{"formula": "β-germanium(IV) nitride", "sg": "P63/m, No. 176", "case": "Se on the N site (Se_N) (site 1 of 2), 1 out of 16", "xc": "PBE", "calculated width of the largest electronic gap close to E_F [eV]": 0.671, "calculated HOMO-LUMO gap [eV]": 0.000}
{"formula": "RhCo2(10-10) slab", "sg": "P-3m1, No. 164", "case": "film thickness 8.9 Å", "xc": "PBEsol", "electron work function [eV]": 4.95}
{"formula": "Cs6Cl5Br", "sg": "Cmmm, No. 65", "case": "Se on the Cl site (Se_Cl) (site 2 of 3), dopant: Se, 10%", "xc": "MS2", "calculated width of the largest electronic gap close to E_F [eV]": 3.723, "calculated HOMO-LUMO gap [eV]": 0.605}
{"formula": "wurtzite indium(III) antimonide(10-10) slab", "case": "film thickness 4.0 Å", "experiment": "InSb (F-43m): electron affinity = 4.59 eV", "xc": "PBEsol", "electron affinity [eV]": 3.73}